C34H30N4S2 (P-1): theory against experiment

Volume: calculated: r²SCAN+D3(BJ) 9.612 Å³/atom; PET-OMat-S+D3(BJ) (machine-learned potential) 9.615 Å³/atom; r²SCAN+rVV10 9.52 Å³/atom; DFT (LDA) 8.815 Å³/atom | lab: 10.35 Å³/atom (293 K, diffraction)